Calculated properties

Pt$_3$KCsSe$_4$ (space group Fmm2) by r2SCAN meta-GGA -> enthalpy of formation -0.8 eV atom⁻¹
Hg$_3$BeS$_4$ (space group I-42m) by GGA-PBEsol -> enthalpy of formation -0.4 eV atom⁻¹
MoTa$_2$N$_3$ (space group R32) by RPA@r2SCAN -> enthalpy of formation -0.9 eV atom⁻¹
famatinite-type Cu$_3$AsSe$_4$ by TM -> enthalpy of formation 0.0 eV atom⁻¹; vs experiment: formation enthalpy -146.3 kJ/mol, or -0.1895 eV/atom (powder, 298 K, EMF)
CuLa$_2$Si (space group Amm2) by r2SCAN+SOC -> enthalpy of formation -0.5 eV atom⁻¹
RhAlMo$_2$ (space group P4/mmm) by r2SCAN meta-GGA -> enthalpy of formation -0.3 eV atom⁻¹
InNiCoMn (space group F-43m) by SCAN (remark: doubtful: it includes the strain energy of another functional's geometry) -> enthalpy of formation -0.2 eV atom⁻¹
BaP (space group P-6m2) by GGA-PBEsol -> enthalpy of formation -1.0 eV atom⁻¹
Cu$_2$LiNaBr$_4$ (space group I222) by r2SCAN meta-GGA (remark: doubtful: it relaxed to a cell whose proportions differ from the given one's by over 8%) -> enthalpy of formation -1.1 eV atom⁻¹
Pb$_2$SiGe$_3$ (space group Cm) by GGA-PBEsol -> enthalpy of formation 0.2 eV atom⁻¹
Sn$_5$STe$_4$ (space group C2/m) by r2SCAN meta-GGA -> enthalpy of formation -0.3 eV atom⁻¹
Ag9Pt (space group P4/mmm) by GGA-PBEsol -> enthalpy of formation 0.0 eV atom⁻¹